r2SCAN+rVV10 shifted to the HSE06 gap gives monoclinic Br8 In1 Li2 Pa1 in P2/m a refractive index at long wavelengths of 2.04, an electronic permittivity of 4.18, a refractive index at 589 nm of 2.02, a birefringence at long wavelengths of 0.271, a birefringence at 589 nm of 0.114 and an onset of direct absorption at 1 per μm of 1.63 eV.
r2SCAN+U shifted to the HSE06 gap predicts that α-Fe2O3 in R-3c has a refractive index at long wavelengths of 2.36, an electronic permittivity of 5.58, a refractive index at 589 nm of 2.51, a birefringence at long wavelengths of 0.126, a birefringence at 589 nm of 0.159 and a Abbe number of 12. Experimentally, Fe2O3 (R-3c) has a refractive index of 3.22 (hematite, at 589 nm), an electronic permittivity of 6.7 (single crystal, along c, infrared reflectivity) and a size of the birefringence of 0.28 (hematite, at 589 nm, uniaxial negative).
r2SCAN shifted to the HSE06 gap gives monoclinic Cl1 K1 O3 Pu1 in P2_1/m a refractive index at long wavelengths of 1.91, an electronic permittivity of 3.67, a refractive index at 589 nm of 2.03, a birefringence at long wavelengths of 0.121, a birefringence at 589 nm of 0.178 and a Abbe number of 7.1.
r2SCAN+U+rVV10 shifted to the HSE06 gap gives RbMgMnCl6 in C2 a refractive index at long wavelengths of 1.76, an electronic permittivity of 3.11, a refractive index at 589 nm of 1.76, a birefringence at long wavelengths of 0.205, a birefringence at 589 nm of 0.339 and an onset of direct absorption at 1 per μm of 1.90 eV.
r2SCAN+rVV10 shifted to the HSE06 gap predicts that RhAsS4 in C2/m has a refractive index at long wavelengths of 3.40, an electronic permittivity of 11.5, a refractive index at 589 nm of 4.01, a birefringence at long wavelengths of 0.498, a birefringence at 589 nm of 1.444 and an onset of direct absorption at 1 per μm of 1.67 eV.
r2SCAN+rVV10 shifted to the HSE06 gap gives monoclinic B1 Cl1 F4 O2 in Cc a refractive index at long wavelengths of 1.61, an electronic permittivity of 2.60, a refractive index at 589 nm of 1.65, a birefringence at long wavelengths of 0.261, a birefringence at 589 nm of 0.285 and a Abbe number of 20.
r2SCAN shifted to the HSE06 gap gives cubic F6 Fr2 Ga1 Tl1 in Fm-3m a refractive index at long wavelengths of 1.66, an electronic permittivity of 2.75, a refractive index at 589 nm of 1.68, a Abbe number of 48, an onset of direct absorption at 1 per μm of 6.53 eV and a theoretical onset above band gap of 0.35 eV.
r2SCAN shifted to the HSE06 gap predicts that Li2TaNbRu2Ge2 in P-4m2 has a refractive index at long wavelengths of 4.39, an electronic permittivity of 19.3, a refractive index at 589 nm of 6.47, a birefringence at long wavelengths of 0.002, a birefringence at 589 nm of 0.010 and an onset of direct absorption at 1 per μm of 2.05 eV.
r2SCAN+rVV10 shifted to the HSE06 gap predicts that Tl2LaYS4 in P2/m has a refractive index at long wavelengths of 2.56, an electronic permittivity of 6.53, a refractive index at 589 nm of 2.74, a birefringence at long wavelengths of 0.048, a birefringence at 589 nm of 0.063 and an onset of direct absorption at 1 per μm of 3.18 eV.
r2SCAN+rVV10 shifted to the HSE06 gap predicts that triclinic C26H22CuN4O10 in P-1 has a refractive index at long wavelengths of 1.73, an electronic permittivity of 2.98, a refractive index at 589 nm of 1.76, a birefringence at long wavelengths of 0.254, a birefringence at 589 nm of 0.278 and a Abbe number of 28.
r2SCAN shifted to the HSE06 gap predicts that triclinic B1 O3 S3 Y3 in P-1 has a refractive index at long wavelengths of 2.29, an electronic permittivity of 5.24, a refractive index at 589 nm of 2.39, a birefringence at long wavelengths of 0.055, a birefringence at 589 nm of 0.071 and an onset of direct absorption at 1 per μm of 3.02 eV.
r2SCAN shifted to the HSE06 gap gives cubic Ba1 Cs2 F6 Zn1 in Fm-3m a refractive index at long wavelengths of 1.53, an electronic permittivity of 2.33, a refractive index at 589 nm of 1.53, a Abbe number of 88, an onset of direct absorption at 1 per μm of 8.88 eV and a theoretical onset above band gap of 1.41 eV.